Band gap: theory against experiment

Ag2Bi2Al2S3Cl8 (P-62c). Calculations give 2.14 eV with r2SCAN+rVV10 and 2.82 eV with HSE06 hybrid DFT. Measurements give 2.2 eV (powder, diffuse reflectance).

NpPt3 (P63/mmc). Calculations give 0.00 eV with r2SCAN meta-GGA. Measurements give 0 eV (TiNi3 type, metallic, no gap).

BaOs4P12 (Im-3). Calculations give 0.00 eV with DFT (PBE). In the lab it is 0 eV (filled skutterudite, a metal, no gap).

Ba2BiFeS5 (Pnma). Calculations give 3.00 eV with PBE0, 0.91 eV with RPBE and 0.65 eV with DFT (PBEsol). In the lab it is 1.28 eV (orthorhombic Pnma, powder, UV-vis-NIR absorption).